First-principles data

* H12CuSnN2O6 (space group P-1), +1.5% biaxial strain in the (100) plane: PBEsol+D3 calculated VBM–CBM gap 0.70 eV
* ordered RbBr0.5I0.5 (space group P4/mmm, No. 123), constrained to the Cs2BrI lattice: HSE06@PBE calculated minimum direct band gap 4.029 eV
* cubic HgF2, under 2.5 GPa pressure: GW (G0W0@PBE) calculated minimum direct band gap 2.609 eV
* Ba2OTe (space group R-3m, No. 166): LDA electron band mass 0.43 mₑ
* rock-salt VC (space group Fm-3m): PBEsol V/N 8.7 Å3/atom [experiment: volume 9.14 Å³/atom (diffraction)]
* Mn3CoNi4 (space group Cmmm, No. 65): PBE (remark: doubtful) D(E) averaged from about 0.2 eV below to about 0.2 eV above EF 0.866 states/eV per atom, spin polarization near EF -33.75 %
* HfZr2SiO8 (space group C2/m, No. 12), under uniaxial strain of -2% in the [100] direction: AM05 calculated minimum direct band gap 2.674 eV
* YVAs2 (space group P4/mmm, No. 123), -1.5% (001) biaxial strain: PBEsol V/N 19.7 Å3/atom
* Zr2Al3C4 (space group P6_3/mmc, No. 194), -2% (11-20) biaxial strain: PBE V/N 11.7 Å3/atom
* SiBr4 (space group P21/c), +1.5% uniaxial strain along [001], other dimensions held: r²SCAN+D3(BJ) harmonic mean of the directional hole effective masses 2.370 mₑ
* Hf3Si3N8 (space group R3, No. 146): PBEsol harmonic mean of the directional hole effective masses 1.770 mₑ
* ordered Ga0.8Al0.2P (space group R3m, No. 160): LAK (remark: doubtful: it includes the strain energy of another functional's geometry) formation enthalpy -0.61 eV per atom
* Hf3WO8 (space group Pmmm): MACE-MPA-0 (machine-learned potential) lowest zone-center optical phonon frequency (negative if imaginary) -133.8 cm⁻¹
* ordered Ga0.5Al0.5P0.5Sb0.5 (space group P3m1, No. 156), +1.12% [1-100]/[0001] shear strain: PBEsol ⟨dNN⟩ 2.449 angstrom, shortest Sb–neighbor distance in the first coordination shell 2.585 angstrom, largest Sb–ligand distance in the first coordination shell 2.642 angstrom
* Rb3Ge3Br2ClI6 (space group Cm, No. 8), +0.75% (001) biaxial strain: PBEsol lattice parameter a 13.55 angstrom, lattice parameter b 8.316 angstrom, lattice parameter c 9.881 angstrom, theoretical density 4.276 g/cm^3, ⟨dNN⟩ 2.884 angstrom, shortest Br–neighbor distance in the first coordination shell 2.520 angstrom
* NbZrSi2O8 (space group I-4m2, No. 119): MACE-MPA-0 (machine-learned potential) (remark: without LO-TO splitting) ω_max(Γ) 960 cm⁻¹